Comparing methods with experiment: volume

BaVS3 (C2221). Calculations give 22.06 Å³/atom with MACE-MPA-0 (machine-learned potential), 20.8 Å³/atom with DFT-PBEsol and 22.36 Å³/atom with DFT-r2SCAN. Experiment gives 21.73 Å³/atom (diffraction).

L12 PdCu3 (Pm-3m). Calculations give 12.8 Å³/atom with DFT-HSE06, 12.21 Å³/atom with DFT-PBEsol and 12.79 Å³/atom with PBE0. In the lab it is 12.56 Å³/atom (diffraction).

RbAg2As3Se6 (P21/c). Calculations give 26.96 Å³/atom with r²SCAN+rVV10. Measurements give 26.97 Å³/atom (diffraction).

C5H5BBrNO2 (P21/c). Calculations give 11 Å³/atom with r²SCAN+rVV10. In the lab it is 11.58 Å³/atom (120 K, diffraction).